DFT results

Mg4Ni3Ga2O10 (space group P-1) by HSE -> calculated band gap 4.56 eV
CdBrCl (space group Pnma) by r2SCAN+rVV10 -> calculated band gap 3.13 eV
In2Se3 (indium sesquiselenide) (space group C2/m), no spin by r2SCAN+rVV10 -> calculated band gap 0.00 eV; vs experimental value: In2Se3 (alpha, layered rhombohedral (3R), R3m): band gap = 1.4 eV (photoluminescence)
Li6CaTe4 (space group P4_2/nmc) by optB86b-vdW -> calculated band gap 2.65 eV